B3PW91 gives PbSiO<sub>3</sub> [Pm-3m] a lowest Γ-point phonon frequency excluding acoustic modes (imaginary reported as negative) of 121.7 1/cm.
DFT (PBEsol) predicts that CdPb<sub>4</sub>S<sub>2</sub>Se<sub>3</sub> [Imm2] has a lowest Γ-point phonon frequency excluding acoustic modes (imaginary reported as negative) of -35.64 1/cm.
DFT (PBEsol) predicts that half-Heusler TaFeSb [F-43m] has a lowest Γ-point phonon frequency excluding acoustic modes (imaginary reported as negative) of 184.2 1/cm, a mean high-frequency relative permittivity of 20.99, a lattice thermal conductivity at 300 K, averaged over x, y and z of 29.40 W/m·K, a mean κ<sub>lat</sub> of the monoisotopic crystal at T = 300 K of 29.64 W/m·K, a long-wavelength refractive index n<sub>∞</sub> averaged over polarisation directions of 4.581 and a Δn (n<sub>e</sub> − n<sub>o</sub>) of 0.000. Experimentally, it has a thermal conductivity of 8.8 W/(m K) (polycrystal, 295 K, laser flash).
PET-OMat-S (machine-learned potential) gives Zn2LaS3 [P-3m1] (remark: doubtful: it relaxed to a cell whose proportions differ from the given one's by over 8%) a lowest Γ-point phonon frequency excluding acoustic modes (imaginary reported as negative) of -39.76 1/cm.
DFT-LDA gives CsYCdBr<sub>6</sub> [P312] a lowest Γ-point phonon frequency excluding acoustic modes (imaginary reported as negative) of 20.43 1/cm.
DFT (r2SCAN) predicts that La3AuS6 [P-1] (-3.6% biaxial strain in the (001) plane) has a lowest Γ-point phonon frequency excluding acoustic modes (imaginary reported as negative) of 44.28 1/cm.
DFT (r2SCAN) gives CdSnGeO<sub>4</sub> [Pmc2<sub>1</sub>] a lowest Γ-point phonon frequency excluding acoustic modes (imaginary reported as negative) of 66.10 1/cm.
MACE-MPA-0 (machine-learned potential) predicts that GaAl4P5 [I-4m2] has a lowest Γ-point phonon frequency excluding acoustic modes (imaginary reported as negative) of 87.72 1/cm.